crystal	symmetry	case	functional	remark	ionization energy [eV]	experimental value
Al1 As1 Ga1 N1 (11-20)	P3m1, trigonal	8.8 Å film	GGA-PBEsol	-	4.61	-
H1 Li4 P1 (001)	I41/a, tetragonal	6.0 Å film	r²SCAN	-	3.49	-
Hf1 O4 Sn1 (001)	P21/c, monoclinic	8.1 Å film	GGA-PBEsol	-	6.58	-
Ga2 Se1 Te1	P63mc, hexagonal	2D sheet, 1 layer	PBE+D3(BJ)	doubtful	5.44	-
Mg2CdO3	Immm	(010) surface, 9.0 Å film	PBE0@PBE	-	6.63	-
alpha-SnO	P4/nmm	sheet, 1 layer	rev-vdW-DF2	-	5.60	SnO (P4/nmm): ionisation energy 4.65 eV (film, p-type, measured in air, photoelectron spectroscopy in air)
SrMgF4	Cmc21	(010) surface, 22.1 Å film	DFT-LDA	-	7.97	-
scheelite LaNbO4 (001)	-	5.9 Å film	rev-vdW-DF2	-	6.91	-
Pb6 S5 Se1 (100)	C2/m, monoclinic	19.2 Å film	r²SCAN	-	4.41	-
S1 Se1 W1	Imm2, orthorhombic	2D sheet, 2 layers	r2SCAN+rVV10	-	5.26	-
Ba1 I1 P1 (010)	Cc, monoclinic	5.1 Å film	GGA-PBE	doubtful: the cells may differ in a second way, such as a distortion that only some of them made, so their differences needn't come from the stated change	3.82	-
La4N2Se3	Pnnm	(100) surface, 14.4 Å film	GGA-PBE	-	3.24	-
β-GaSe	-	2D sheet, 3 layers	PBE+D3(BJ)+SOC	-	5.29	GaSe (P-6m2): ionisation energy 5.4 eV (ultraviolet photoemission in ultrahigh vacuum)
wurtzite ZnO	P63mc	(10-10) surface, 14.2 Å film	PBE+D3	-	5.82	ionisation energy 7.82 eV ((10-10) face)
Pd1 S1 Se1 (100)	Pca21, orthorhombic	8.7 Å film	HSE	-	4.99	-
Hf1 Mg1 N2 (110)	I-42d, tetragonal	6.9 Å film	GGA-PBE	-	3.82	-
wurtzite CdO (11-20)	-	3.6 Å film	HSE03	-	6.79	-
alpha-PbF2 (010)	-	3.9 Å film	HSE06@PBE	-	7.85	-
C	Fd-3m	(110) surface, 8.8 Å film, hydrogen-capped	GGA-PBEsol	-	3.14	-
Al1 N5 Sc4 (100)	I4/m, tetragonal	3.5 Å film	r²SCAN	-	3.98	-
Cl3 K2 Rb1 (110)	I4/mmm, tetragonal	12.7 Å film	HSE06@PBE	-	7.15	-
Bi1 Cu1 O1 Te1 (100)	P4/nmm, tetragonal	8.0 Å film	PBE+D3(BJ)	-	3.73	-
TiGeCSi	P3m1	(11-20) surface, 5.4 Å film	GGA-PBEsol	-	4.69	-
MoSeTe	-	sheet	GGA-PBE	doubtful	4.78	-
MgCdI4	-	neutral Mg-on-Cd antisite in a sheet, 36-atom cell	HSE	-	6.97	-
rock-salt PbTe	Fm-3m	(001) surface, 9.8 Å film	HSE	-	4.90	PbTe (Fm-3m): ionisation energy 5 eV (photoemission threshold)
orthorhombic CaZrO3 (100)	Pnma, orthorhombic	11.6 Å film	DFT-LDA	-	6.22	-
Br1 I1 In2 (110)	Amm2, orthorhombic	9.8 Å film	GGA-PBE	-	4.78	-
In1 N1 (11-20)	-	5.3 Å film	HSE	-	5.86	-